With HSE12s, we obtain for ZnHg2SSe2 (P3m1) (under 6 GPa pressure) a DOS near EF (about ±0.2 eV) of 0.268 states/eV per atom.
Calculations on CuSnBi (R-3m) with r²SCAN+rVV10 yield a DOS near EF (about ±0.2 eV) of 0.383 states/eV per atom.
With PBEsol, we obtain for NbRuIrCu (Pmmm) (ε_biax = +2.4% in the (001) plane) a DOS near EF (about ±0.2 eV) of 0.899 states/eV per atom, an average Fermi velocity of 3.007 10⁵ m/s, an energy relative to the unstrained structure of 16.74 meV per atom and a mean biaxial stress (tension positive) of 8.142 GPa.
In the lab, FePt3 (Pm-3m) shows an ordered moment of 3.3 μB (Cu3Au type, for Fe, atomically ordered, neutron diffraction). Calculations on L12 FePt3 (Pm-3m) with rSCAN (remark: not the ground state) yield a DOS near EF (about ±0.2 eV) of 0.746 states/eV per atom, an average Fermi velocity of 4.197 10⁵ m/s, an electron spin polarization in an energy window around EF of -29.11 % and a highest spin magnetic moment among all atomic sites of 3.497 Bohr magnetons.
With optPBE-vdW, we obtain for TaFeGa5 (P4/mmm) (-2.25% (001) biaxial strain, out-of-plane dimension fixed) (remark: doubtful: the k-mesh, or the interpolation on it, may be too coarse) a DOS near EF (about ±0.2 eV) of 0.455 states/eV per atom.
When MnCoGe (hexagonal Ni2In-type, P63/mmc) is measured, the ordered moment is 2.4 μB (for Mn, NMR). Calculations on MnCoGe (P63/mmc) (-0.75% uniaxial strain along [11-20]) with SOGGA yield a DOS near EF (about ±0.2 eV) of 0.796 states/eV per atom, an electron spin polarization in an energy window around EF of -11.45 % and a highest spin magnetic moment among all atomic sites of 2.485 Bohr magnetons.
With LDA, we obtain for Mn3FeNi2 (P4/mmm) a DOS near EF (about ±0.2 eV) of 1.156 states/eV per atom, an electron spin polarization in an energy window around EF of 7.18 %, a highest spin magnetic moment among all atomic sites of 3.166 Bohr magnetons, a magnetocrystalline anisotropy K per atom (K > 0 for an easy axis) of -0.021 meV per atom, a Ku of -0.299 MJ/m³ and an orbital magnetic moment of the most magnetic element of 0.028 Bohr magnetons.
With r²SCAN, we obtain for UPtIn (P-62m) (ε_biax = +1.5% in the (10-10) plane) a DOS near EF (about ±0.2 eV) of 0.957 states/eV per atom, an electron spin polarization in an energy window around EF of 54.06 % and a highest spin magnetic moment among all atomic sites of 2.393 Bohr magnetons.
Calculations on YCu2Sb (P63/mmc) with r²SCAN yield a DOS near EF (about ±0.2 eV) of 0.095 states/eV per atom.
Calculations on TaIr2 (P6422) with LAK yield a DOS near EF (about ±0.2 eV) of 0.911 states/eV per atom.
With HSE06, we obtain for NiPtCuAl3 (Pmm2) a DOS near EF (about ±0.2 eV) of 0.275 states/eV per atom.
Calculations on CaAg2Ge2 (I4/mmm) (ε_biax = +4.5% in the (001) plane) with r²SCAN yield a DOS near EF (about ±0.2 eV) of 0.303 states/eV per atom, an energy relative to the unstrained structure of 22.49 meV per atom and a mean biaxial stress (tension positive) of 3.680 GPa.